DFT results

[r²SCAN] uranium iron selenide UFeSe₃ (Cmcm, No. 63) (remark: doubtful: it relaxed to a cell whose proportions differ from the given one's by over 8%): net magnetization = 1.2 μB per atom
[rVV10] C14H16P2S6 (P-1), at 4 GPa (remark: doubtful: the cell isn't fully relaxed): calculated direct band gap = 0.412 eV
[HSEsol] silver tin thallium sulfide AgSnTlS₃ (Cmcm, No. 63): calculated direct band gap = 1.002 eV, median optical transition energy = 4.067 eV
[HSE06] rock-salt ScN (Fm3̄m, No. 225), -0.75% (110) biaxial strain: average volume per atom = 11 Å³/atom; vs experiment: unstrained ScN (Fm-3m): volume 10.94 Å³/atom (diffraction)
[MS0] Ti₇Mo intermetallic (P4/mmm, No. 123): average volume per atom = 17 Å³/atom
[AM05] scandium cobalt aluminum oxide Sc₂CoAlO₆ (R3, No. 146): conduction-band effective mass = 4.29 m₀
[SG4] barium strontium titanium oxide BaSr₃Ti₄O₁₂ (Amm2, No. 38): average volume per atom = 12 Å³/atom
[WC] GaAl₂Bi₃ intermetallic (P3m1, No. 156): average volume per atom = 33 Å³/atom